## BeSe (P-3m1)
B3PW91 results
calculated smallest direct gap: 5.570 eV
measured: BeSe (zincblende, F-43m): smallest direct gap = 5.5 eV (direct gap at zone centre)

## GaInO<sub>3</sub> (#36), -1.5% uniaxial strain along [100]
RS-DDH results
calculated smallest direct gap: 4.234 eV
measured: unstrained GaInO3 (β-Ga2O3 type, C2/m): band gap = 3.3 eV (approximate)

## NbS2H (R3m)
LDA (VWN) results
calculated smallest direct gap: 1.861 eV

## BeCd<sub>2</sub>Te<sub>4</sub>Zn (#160)
SOGGA results
calculated smallest direct gap: 1.065 eV

## HgGeF6 (R-3)
AM05 results
calculated smallest direct gap: 3.015 eV

## Al<sub>2</sub>As<sub>4</sub>Ga<sub>3</sub>P (#160)
WC results
calculated smallest direct gap: 1.140 eV

## Ca4Po3S (Pm-3m)
r2SCAN results
calculated smallest direct gap: 1.977 eV

## ordered Mg<sub>0.75</sub>Zn<sub>0.25</sub>O (#187), +0.75% biaxial strain in the (0001) plane
DSH results
calculated smallest direct gap: 6.029 eV

## Ba<sub>6</sub>S<sub>2</sub>Se<sub>3</sub>Te (#12), -1% biaxial strain in the (001) plane
HSE06 results
calculated smallest direct gap: 2.650 eV

## Ag<sub>2</sub>CaCl<sub>6</sub>Pb (#146)
r2SCAN results
calculated smallest direct gap: 3.450 eV

## Hf<sub>2</sub>O<sub>8</sub>SiSn (#35)
PBEsol results
calculated smallest direct gap: 2.888 eV

## S<sub>5</sub>Se<sub>5</sub>Ti<sub>4</sub>Zr (#156), on the lattice of Hf4ZrS5Se5
HSE06+D3(BJ) results
calculated smallest direct gap: 0.379 eV

## AlB<sub>4</sub>N<sub>5</sub> (#82), +3% biaxial strain in the (001) plane
HSE06 results
calculated smallest direct gap: 6.525 eV

## AlF<sub>6</sub>RbSn (#1)
PBEsol results
calculated smallest direct gap: 4.864 eV

## NbO<sub>4</sub>Y (#65)
GW (G0W0 from PBEsol) results
calculated smallest direct gap: 4.099 eV
measured: NbO4Y (monoclinic fergusonite, C2/c): band gap = 4.56 eV (powder, 300 K, diffuse reflectance)

## zinc-blende BeS (#216)
LDA results
calculated smallest direct gap: 5.471 eV

## CClO<sub>2</sub>Pb (#12), +2% biaxial strain in the (010) plane
MN15 results
calculated smallest direct gap: 6.232 eV

## AuLaSe<sub>2</sub> (#58)
MN15 results
calculated smallest direct gap: 3.694 eV

## AlBiO<sub>3</sub> (#99), at 10 GPa
r2SCAN results
calculated smallest direct gap: 2.905 eV

## ordered MgSe<sub>0.4</sub>Te<sub>0.6</sub> (#119), -1.6% uniaxial strain along [001]
PBEsol results
calculated smallest direct gap: 2.164 eV

## zinc-blende CdTe, +1% biaxial strain in the (111) plane
HSE06 results
calculated smallest direct gap: 1.427 eV
measured: unstrained CdTe (F-43m): band gap = 1.51 eV (single crystal, 300 K, optical absorption)

## F<sub>6</sub>HgLi<sub>2</sub>Mg (#146)
GW (G0W0 from PBEsol) results
calculated smallest direct gap: 6.071 eV

## Ba<sub>4</sub>BiITe<sub>2</sub> (#139)
HSE06 results
calculated smallest direct gap: 1.155 eV

## chalcopyrite AlCuSe<sub>2</sub>, +1.5% uniaxial strain along [110]
LC-ωPBE results
calculated smallest direct gap: 7.142 eV
energy relative to the unstrained cell: 1.312 meV/atom
uniaxial stress, positive in tension: 1.318 GPa
measured: unstrained AlCuSe2 (I-42d): band gap = 2.5 eV (optical absorption and thermoreflectance)